DFT results

- orthorhombic MnFeP (Pnma): DFT (r2SCAN) (remark: not an altermagnet) current spin polarization along the optimal direction 0.00 %, largest altermagnetic band splitting 0.00 eV, average altermagnetic spin splitting 0.000 eV
- Cu<sub>3</sub>MgGe<sub>2</sub>O<sub>8</sub> (#96): r²SCAN+U calculated E<sub>gap</sub> 1.81 eV
- HfFeCu<sub>2</sub> (#59): DFT (r2SCAN) largest local moment 2.33 Bohr magnetons, saturation magnetization 0.37 T, abs(P(E<sub>F</sub>)) 16 %, energy of the lowest non-ferromagnetic order relative to the ferromagnetic state 16 meV per magnetic atom
- La2CoTiS5 (P4mm): r²SCAN+rVV10 calculated E<sub>gap</sub> 0.00 eV
- Ho<sub>3</sub>Co<sub>11</sub>B<sub>4</sub> (#191): DFT (r2SCAN) mean atomic volume 11.7 Å3/atom
- Mo3Mn (Pm-3n): DFT (r2SCAN) calculated E<sub>gap</sub> 0.00 eV
- AgHg<sub>3</sub>Si<sub>2</sub>OF<sub>13</sub> (#160): an optimally tuned hybrid (PBE-based) tuned percentage of short-range HF exchange 48.4 %, spread of the Wannier function used for tuning 0.68 Å²
- MnCo<sub>3</sub> (#225): DFT (r2SCAN) shear elastic modulus 101 GPa, E 256 GPa
- PbCu<sub>2</sub>O<sub>2</sub> (#15): DFT (r2SCAN) mean atomic volume 15.0 Å3/atom [experiment: volume 15.08 Å³/atom (diffraction)]
- WCoB (210) (#62), ISPIN = 1: DFT (r2SCAN) vacuum work function 5.01 eV
- Ag(BF4)F (P4/n): DFT (r2SCAN) largest local moment 0.39 Bohr magnetons, saturation magnetization 0.00 T, energy of the lowest non-ferromagnetic order relative to the ferromagnetic state -34 meV per magnetic atom
- GeBN<sub>2</sub>Cl (#29): r²SCAN+rVV10 crystallographic density D<sub>x</sub> 3.29 g cm⁻³, energy relative to competing phases 70 meV per atom, E<sub>coh</sub> per atom 5.12 eV atom⁻¹
- Cu<sub>4</sub>Sc<sub>4</sub>O<sub>9</sub> (#11): r²SCAN+U magnetic moment per atom 0.00 μ_B/atom
- Sr<sub>8</sub>ScAl<sub>3</sub>Ru<sub>4</sub>O<sub>24</sub> (#221): r²SCAN+U, by a search for non-collinear orders net moment μ<sub>net</sub> with unconstrained spin directions 0.42 μB per formula unit
- TiCo<sub>3</sub> (#139), compare: mixture: DFT (LDA) LDA equilibrium volume 10.70 Å3/atom, E<sub>f</sub> (LDA) -0.251 eV atom⁻¹, largest atomic magnetic moment in the local density approximation 0.00 Bohr magnetons [experiment: TiCo3 (Pm-3m): volume 11.80 Å³/atom (diffraction)]
- ordered GaSe<sub>0.5</sub>S<sub>0.5</sub> (#160): hybrid DFT (HSE06) calculated E<sub>gap</sub> 2.17 eV
- Sc2W (P-3): DFT (r2SCAN) calculated E<sub>gap</sub> 0.00 eV
- FeGa (Pm-3m), double counting: fixed, bands: r2scan, kelvin: 600: r²SCAN+DMFT at 600 K with a fixed double counting, paramagnetic gap in the paramagnetic DMFT spectral function 0.0 eV, largest long-lived local moment along one axis in paramagnetic DMFT 0.63 Bohr magnetons, largest unscreened (instantaneous) local moment along one axis within DMFT 1.80 Bohr magnetons
- FeScAlCrTe<sub>6</sub> (#8): r²SCAN+rVV10 energy relative to competing phases 62 meV per atom, E<sub>coh</sub> per atom 3.74 eV atom⁻¹
- Y<sub>2</sub>ScFe<sub>6</sub>Os<sub>3</sub>B<sub>6</sub> (#166): DFT (r2SCAN) formation enthalpy -0.34 eV atom⁻¹
- Co<sub>3</sub>Cu<sub>5</sub> (103) (#123): DFT (r2SCAN) vacuum work function 4.73 eV
- Ti<sub>3</sub>V<sub>2</sub>Fe<sub>10</sub>Sn<sub>2</sub>Ge<sub>2</sub>Sb (#139): DFT (r2SCAN) (remark: the magnetic order is undecided) magnetic moment per atom 0.00 μ_B/atom
- HgNiTi2O6 (R-3): r²SCAN+U mean atomic volume 11.2 Å3/atom
- La<sub>4</sub>Cr<sub>4</sub>O<sub>11</sub> (#6): r²SCAN+U calculated direct gap E<sub>g</sub>^dir 2.02 eV
- Tc<sub>2</sub>SBr<sub>2</sub>Cl<sub>4</sub> (40-1) (#12): r²SCAN+rVV10 vacuum work function 6.42 eV
- TaSiO<sub>4</sub> (#51): DFT (r2SCAN) magnetic moment per atom 0.00 μ_B/atom
- SrCa2BiN3 (P4mm): DFT (r2SCAN) formation enthalpy -0.70 eV atom⁻¹
- CoNiPd<sub>4</sub>Si<sub>3</sub> (#38): DFT (r2SCAN) formation enthalpy -0.52 eV atom⁻¹
- corundum (Al<sub>2</sub>O<sub>3</sub>): r²SCAN+rVV10 crystallographic density D<sub>x</sub> 4.00 g cm⁻³, energy relative to competing phases -320 meV per atom, E<sub>coh</sub> per atom 6.58 eV atom⁻¹ [experiment: density 3970 kg/m³, or 3.97 g/cm³ (hexagonal), cohesive energy 6.326 eV per atom (α, 0 K, from formation enthalpies)]
- In2RuO6 (P321): DFT (r2SCAN) crystallographic density D<sub>x</sub> 6.51 g cm⁻³, energy relative to competing phases 52 meV per atom, E<sub>coh</sub> per atom 4.51 eV atom⁻¹, DOS at E<sub>F</sub> 0.28 per eV per atom
- ZnGaSnSb<sub>3</sub> (#21): r²SCAN+rVV10 formation enthalpy -0.12 eV atom⁻¹
- La2FeMoO6 (P2_1/c, #14): hybrid DFT (HSE06) magnetic moment per atom 0.20 μ_B/atom